Computed values

NiAs-type BiNi (P63/mmc), (10-10) surface, 7.1 Å film | PBEsol | mean nearest-neighbour (NN) spacing 2.572 Å | film thickness t from the outermost nuclear positions 5.778 Å | shortest interatomic distance 2.489 Å
MgZnO2 (Pmc21), (010) surface, 5.6 Å film | LDA | valence band maximum below the vacuum level 5.82 eV
D019 NbCo3 (0001) surface, d_slab = 6.2 Å | RPBE (remark: doubtful: it includes the strain energy of another functional's geometry) | specific surface energy 2.44 J m-2
MnCr2S4 (Fd-3m) | PBEsol | maximum local spin moment 3.881 μB; vs experiment: ordered moment 4.7 μB (powder, for Mn, 4.2 K, neutron diffraction)
rock-salt ZrN | PBEsol | mean density of states in a window of roughly ±0.4 eV centred on EF 0.324 states/eV per atom
beta-Sn (I41/amd) | SevenNet-l3i5 (machine-learned potential) | average volume per atom 28.4 Å3/atom; vs experiment: volume 27.06 Å³/atom (298 K, diffraction)
Ta3Ti (010) surface (Cmmm), d_slab = 7.0 Å | LDA | theoretical energy gap 0.00 eV
orthorhombic LaTaO4 (010) surface, d_slab = 15.0 Å | PBE | theoretical direct band gap 3.468 eV